Simulation summary

- tetragonal Zr2AuZn in P4/mmm, no. 123: r2SCAN resistivity–mean free path product in the basal plane 8.747 10⁻¹⁶ Ω m², ρλ figure of merit for c-axis transport 12.27 10⁻¹⁶ Ω m²
- cubic LiScIrSb in F-43m, no. 216: HSE06 calculated band-gap energy 1.39 eV
- orthorhombic Ti2HfIn in Cmmm, no. 65: r2SCAN calculated band-gap energy 0.00 eV
- hexagonal Rb2Ga2SiGe in P-6m2, no. 187, +3% biaxial strain in the (0001) plane: BEEF-vdW cell volume per atom 33.2 Å^3/atom
- ZnSe in Fm-3m: PBEsol (remark: without LO-TO splitting) highest optical phonon frequency at Γ 87 cm-1; vs lab value: ZnSe (zinc blende, F-43m): highest zone-centre phonon = 205 cm⁻¹ (powder, 300 K, Raman scattering)
- HgZn7Se8 in P3m1: PBEsol elastic Debye temperature θD 247.9 K
- tetragonal PbGaAlSe4 in P4/nbm, no. 125, on the lattice of PbGaAlS4: PBEsol (remark: without LO-TO splitting) highest optical phonon frequency at Γ 403 cm-1
- trigonal Hf2ZrS3Te3 in P3m1, no. 156: rVV10 incompressibility 32 GPa
- tetragonal AuLiCu2 in P4/mmm, no. 123: PBEsol (remark: without LO-TO splitting) highest optical phonon frequency at Γ 420 cm-1
- Cs2H2FBr3 in Fmm2: r2SCAN (remark: without LO-TO splitting) highest optical phonon frequency at Γ 3059 cm-1
- TiMo2Ni9 in Fmmm: r2SCAN+rVV10 heat of formation -0.18 eV/atom
- orthorhombic HGaO2 in Cmc2_1, no. 36: r2SCAN+rVV10 crystal density 4.888 g/cm³, ⟨dNN⟩ 1.480 angstrom, a 2.977 angstrom, b-axis lattice constant 12.15 angstrom, c lattice constant 3.859 angstrom, mean distance between the gallium site and the 6 closest atoms 1.985 angstrom; vs lab value: HGaO2 (phase not stated): density = 5.23 g/cm³ (orthorhombic)
- tetragonal BaCaIn2Al2Te8 in P422, no. 89, -1% biaxial strain in the (001) plane: PBEsol (remark: doubtful) average electronic part of the relative permittivity 9.711, n∞ (orientational average) 3.116
- sulvanite-type Cu3VTe4: HSE06 calculated band-gap energy 1.17 eV
- tetragonal TaNb2Mo2Rh in I4mm, no. 107, at 4 GPa: PBEsol calculated band-gap energy 0.00 eV
- AgZr2Al in P4/mmm: PET-OMAD-S (machine-learned potential) cell volume per atom 18.8 Å^3/atom
- Te2Se in R3m, +2.4% biaxial strain in the (0001) plane: rev-vdW-DF2 cell volume per atom 31.4 Å^3/atom
- YInSe2 in R-3m: SevenNet-l3i5 (machine-learned potential) GH 10.59 GPa, polycrystalline Young's modulus (Hill) 28.34 GPa, C11 52.36 GPa, C12 17.74 GPa, C13 19.96 GPa, C33 42.63 GPa
- Sc2Co in I4/mcm: LDA cell volume per atom 17.2 Å^3/atom; vs lab value: volume = 19.04 Å³/atom (diffraction)
- α-AgGaO2, -2% biaxial strain in the (0001) plane: r2SCAN calculated band-gap energy 1.07 eV; vs lab value: unstrained AgGaO2 (R-3m): optical gap = 2.4 eV (powder, optical onset)
- monoclinic Mg3Zn3S2Te2Se2 in Cm, no. 8: r2SCAN (remark: doubtful) hole conductivity effective mass (directional harmonic mean) 0.426 mₑ
- ZnLaNi2As2 in P-3m1: LDA average DOS within approximately ±0.2 eV of the Fermi level 0.558 states/eV per atom
- α-SnS in Pnma, no. 62: HSE06 calculated band-gap energy 1.39 eV; vs lab value: band gap = 1.1 eV
- ScAlGe in P-62m: r2SCAN phonon resistivity ρph perpendicular to c at T = 300 K 124.6 micro-ohm cm, ρph(300 K) along c 69.03 micro-ohm cm, λep 0.649, electron mean free path at 300 K 3.616 nm
- In6NP5 in P3m1: PET-MAD-S 1.6 (machine-learned potential) (remark: without LO-TO splitting) highest optical phonon frequency at Γ 525 cm-1
- cubic V4FeW3 in Im-3m, no. 229, +1.8% shear strain between [110] and [001]: PET-OMAD-S (machine-learned potential) strain-induced change in total energy 1.006 meV/atom, stress in shear 1.332 GPa
- T′-La2CuO4 in I4/mmm, +2% biaxial strain in the (110) plane: HISS (remark: without LO-TO splitting) highest optical phonon frequency at Γ 508 cm-1; vs lab value: unstrained La2CuO4 (Cmce): highest zone-centre phonon = 684 cm⁻¹ (10 K, infrared reflectance with Kramers-Kronig analysis)
- rhombohedral AlGeP in R3m, no. 160: r2SCAN cell volume per atom 21.3 Å^3/atom
- rhombohedral V2Nb5 in R-3m, no. 166: MACE-MPA-0 (machine-learned potential) (remark: without LO-TO splitting) highest optical phonon frequency at Γ 226 cm-1
- trigonal Ni2CuAl2 in P3m1, no. 156: PBEsol cell volume per atom 13.0 Å^3/atom
- CdHg2TeSSe in P21: r2SCAN+D3(BJ) mixing enthalpy with respect to Cmc21 CdHg2S2Se and Cmc21 CdHg2Te2Se 5.538 meV/atom
- monoclinic CaTlSbBr2F4 in C2, no. 5: r2SCAN (remark: doubtful) hole conductivity effective mass (directional harmonic mean) 1.021 mₑ